First-principles data

Crystal	Symmetry	System	experimental value	Functional	Remark	Result
CaGa2SiO6	P21/c	-	-	DFT-r2SCAN	-	magnetization M 0.00 μB per atom
B2O3	C2	-	B2O3 (P3121): volume 9.05 Å³/atom (diffraction); B2O3 (hexagonal, P3121): formation enthalpy -1273.5 kJ/mol (298 K)	a learned potential, on a structure that the potential relaxed and DFT didn't	-	MLIP-relaxed volume (no DFT relaxation) 11.98 Å^3/atom; ΔE_f with both energy and relaxation from an ML potential instead of DFT -2.653 eV atom⁻¹; MLP-predicted formation energy with respect to competing phases for a structure relaxed by the MLP only, without DFT 33 meV per atom
NbGe2	P6_222	-	-	DFT-r2SCAN	-	magnetization M 0.00 μB per atom
Ag3TiS4	P-43m	-	-	DFT-PBEsol	-	magnetization M 0.00 μB per atom
CaMgGe	P4/nmm	gap: HSE06, wavelength: 1064, thickness: 500	-	r2SCAN with independent particles and HSE06's gap, where absorption reaches 1 per μm	by direct transitions alone, 0.17 eV above the indirect gap	E(α = 1 μm⁻¹) 0.66 eV
Tm2Zn17	R-3m	-	-	DFT-PBEsol	-	mean linear thermal expansion coefficient at room temperature (full QHA, PBEsol) 21.4 ×10⁻⁶ K⁻¹; PBEsol share of the thermal expansion from γ > 0 modes offset by γ < 0 modes at room temperature 0.0 %
PbY4Ge3O14	R-3m	-	-	DFT-r2SCAN	-	average volume per atom 11.7 Å^3/atom
NaSrRh4B4	F222	-	-	DFT-r2SCAN	-	theoretical band gap E_g 0.00 eV
SrPt3AlSi	P-6m2	-	-	DFT-PBE	-	enthalpy of formation -0.94 eV atom⁻¹
Li3InAl4Te8	P-4	-	-	DFT-HSE06	-	bandgap calculated with spin–orbit coupling (SOC) 1.05 eV
LiNiSb	F-43m	-	-	DFT-PBEsol	-	average volume per atom 16.5 Å^3/atom
HfTcSi	P-62m	-	-	DFT (LDA)	-	magnetization M 0.00 μB per atom